Q: What does r²SCAN, at 300 K with vibrations give for LuAP perovskite?
A: The V(300 K) from r2SCAN with phonon contributions is 10.03 Å³/atom.

Q: What does r²SCAN+rVV10, at 300 K with vibrations give for tetragonal K3Zn2F7 [#139]?
A: The V(300 K) from r2SCAN with phonon contributions is 14.47 Å³/atom.
In the lab, it shows a volume of 14.60 Å³/atom (diffraction).

Q: What does r²SCAN, at 300 K with vibrations give for Dy4Ir7Sn6 [Im-3m]?
A: The V(300 K) from r2SCAN with phonon contributions is 19.64 Å³/atom.

Task: estimate the r²SCAN+rVV10, at 300 K with vibrations result for KLu2AuO4 [P-3m1].
Answer: V(300 K) from r2SCAN with phonon contributions 15.35 Å³/atom

Task: estimate the r²SCAN+rVV10, at 300 K with vibrations result for cubic lithium fluoride [#225].
Answer: V(300 K) from r2SCAN with phonon contributions 8.17 Å³/atom
When LiF (Fm-3m) is measured, the volume is 8.17 Å³/atom (diffraction).

Task: estimate the r²SCAN+rVV10, at 300 K with vibrations result for orthorhombic sodium hydroxide [#57].
Answer: V(300 K) from r2SCAN with phonon contributions 9.75 Å³/atom
Experiment gives NaOH (P21/m) a volume of 10.98 Å³/atom (diffraction).

Task: estimate the r²SCAN, at 300 K with vibrations result for ceria (CeO2) [Fm-3m].
Answer: V(300 K) from r2SCAN with phonon contributions 13.57 Å³/atom
Measurements on it find a volume of 13.19 Å³/atom (295 K, diffraction).

Q: What does r²SCAN, at 300 K with vibrations give for Sr2ZnO2Cl2 [I4/mmm]?
A: The V(300 K) from r2SCAN with phonon contributions is 18.40 Å³/atom.

Task: estimate the r²SCAN, at 300 K with vibrations result for cubic Li2NdIn [#225].
Answer: V(300 K) from r2SCAN with phonon contributions 21.81 Å³/atom

Task: estimate the r²SCAN, at 300 K with vibrations result for hexagonal TbRhBi [#186].
Answer: V(300 K) from r2SCAN with phonon contributions 23.22 Å³/atom

Task: estimate the r²SCAN, at 300 K with vibrations result for rhombohedral LiNb4S8 [#160].
Answer: V(300 K) from r2SCAN with phonon contributions 19.86 Å³/atom